Computed values

[HSE06] Bi2Si3O9 [P63/m], Y substituting for Bi, 1 in 4: substitution energy = -6.07 eV
[r2SCAN] TiPt4Se10 [P-3m1], neutral Se-on-Pt antisite (site 2 of 2), 45-atom cell, from the pure elements (remark: doubtful: it includes the strain energy of another functional's geometry): formation energy = 2.13 eV
[r2SCAN] V₂NbTa₂N₅ [P3m1], W_V defect (site 1 of 2), 1 out of 8: substitution energy = 1.42 eV
[HSE06] GaRuMg₂ [P6₃/mmc], (101̄0)-oriented surface, thickness t = 14.9 Å: calculated band gap = 0.00 eV
[r²SCAN+SOC] Al₂W₃Ti₃ [R32], (101̄0)-oriented surface, thickness t = 8.2 Å: density of states within about 0.2 eV of the Fermi level = 0.875 states/eV per atom
[r2SCAN] SrRuIrGa2 [I-4m2], neutral Ru-on-Ir antisite, 25-atom cell: mean outward shift of the defect site's first shell of neighbours = -0.001 Å, largest shift of a host atom = 0.034 Å
[r2SCAN] CaP₃, slab cut parallel to the (110) plane, with a thickness of about 11 Å: density of states within about 0.2 eV of the Fermi level = 0.394 states/eV per atom
[r2SCAN] ordered InSb₀.₂₅P₀.₇₅ [P4̄3m]: longitudinal speed of sound in a polycrystal = 4.499 km/s, transverse speed of sound in a polycrystal = 2.466 km/s, elastic Debye temperature = 269.8 K
[PBEsol] beta-MoMgO₄, Cu_Mg defect (site 1 of 2), 1 out of 4: substitution energy = 5.41 eV
[r²SCAN+rVV10] GeSe [Imm2], (010)-oriented surface, thickness t = 15.8 Å: ionization potential = 5.29 eV [measured: GeSe (orthorhombic (GeS-type, Pnma)): ionisation energy = 5.47 eV (photoemission)]
[HSE06] NbTaSr₃O₈ [R3m]: formation energy = -3.05 eV/atom
[PBEsol] InGaAl2P4 [I-42m], (100) surface, 13.9 Å film: ionization potential = 5.40 eV
[r2SCAN] SnAuRuEr [I4̄m2]: density of states within about 0.4 eV of the Fermi level = 1.047 states/eV per atom, spin polarisation near the Fermi level = -42.40 %, largest spin moment on one atom = 2.934 μB
[HSE12s] ZnNi₂Mn [I4/mmm], (100)-oriented surface, thickness t = 5.6 Å (remark: doubtful: the cells may be in different spin or electronic states, so their differences needn't come from the stated change): density of states within about 0.2 eV of the Fermi level = 0.282 states/eV per atom, spin polarisation near the Fermi level = -5.99 %
[HSE06] Sb₃As₅Te₆ [Pm]: volume = 28.5 Å³/atom
[r2SCAN] In₂Ni₉La [P4/mbm], (100)-oriented surface, thickness t = 4.1 Å: mean distance to the nearest neighbour = 2.452 Å, distance between the film's outermost nuclei = 2.550 Å, shortest distance between two atoms = 2.339 Å
[PBEsol] IrPt8 [I4/mmm], (110) surface, 5.9 Å film: density of states within about 0.2 eV of the Fermi level = 1.665 states/eV per atom
[PBEsol] PtCo₁₄Ir [P4/mmm], neutral V_Co defect (site 1 of 5), supercell size: 32 atoms, reference: pure elements: formation energy = 2.02 eV
[MACE-MPA-0 (machine-learned potential)] Zn₆NbTi₅ [Immm]: shear modulus (Hill average) = 54.70 GPa, Young's modulus (Hill average) = 143.2 GPa, Poisson's ratio (Hill average) = 0.309, longitudinal speed of sound in a polycrystal = 5.557 km/s, transverse speed of sound in a polycrystal = 2.923 km/s, elastic Debye temperature = 389.0 K
[LDA] In₂MgP₂ [P6₃/mmc], (101̄0)-oriented surface, thickness t = 6.8 Å (remark: doubtful: it includes the strain energy of another functional's geometry): surface energy = 1.24 J/m2
[PET-OMat-S (machine-learned potential)] ordered Mg₂.₅Zn₀.₅Ag₂ [P4/mmm]: elastic constant C44 = 47.05 GPa, Poisson's ratio (Hill average) = 0.304, longitudinal speed of sound in a polycrystal = 4.137 km/s, transverse speed of sound in a polycrystal = 2.194 km/s, elastic Debye temperature = 276.5 K
[TPSS] Sc3Mn2IrGe3 [Amm2]: calculated band gap = 0.00 eV
[PBEsol] hexagonal V₅Si₃: density of states within about 0.4 eV of the Fermi level = 0.941 states/eV per atom
[PBEsol] Ti₃C₂O [C2/m], (010)-oriented surface, thickness t = 13.6 Å: density of states within about 0.2 eV of the Fermi level = 0.414 states/eV per atom
[r²SCAN+D4] Cs2TeCl4Br2 [I4/mmm], (100) surface, 7.5 Å film: electron affinity = 3.73 eV
[r2SCAN] AlGaIr₂Ca₂ [C2/c], Ag_Ir defect, 1 out of 8 (remark: doubtful): substitution energy = 1.09 eV
[r2SCAN] Rb2Cu2ZrS4 [P-1], Ba substituting for Rb, 1 in 6: lattice constant a = 3.825 Å, lattice constant b = 7.314 Å, lattice constant c = 7.624 Å, mean distance from the doped site to its 13 nearest neighbours = 3.469 Å, change in volume per atom = -1.285 %
[SCAN+rVV10] cristobalite-type GeO₂ [P4₁2₁2] (remark: doubtful: it includes the strain energy of another functional's geometry): formation energy = -1.78 eV/atom [measured: GeO2 (phase not stated): formation enthalpy = -536.8 kJ/mol (298 K)]
[PBEsol] Co₅Fe₂Si [Pbam]: longitudinal speed of sound in a polycrystal = 6.382 km/s, transverse speed of sound in a polycrystal = 3.288 km/s, elastic Debye temperature = 500.1 K
[mBEEF] GaAgMg₂Se₄ [I4̄2m], (100)-oriented surface, thickness t = 14.9 Å: electron affinity = 4.87 eV
[r2SCAN] SnPb₂STe₂ [P3̄m1], Se_S defect, 1 out of 4: substitution energy = -0.03 eV
[r2SCAN] Cu7Al3 [C2/m], (100) surface, 6.4 Å film (remark: doubtful): density of states within about 0.2 eV of the Fermi level = 0.420 states/eV per atom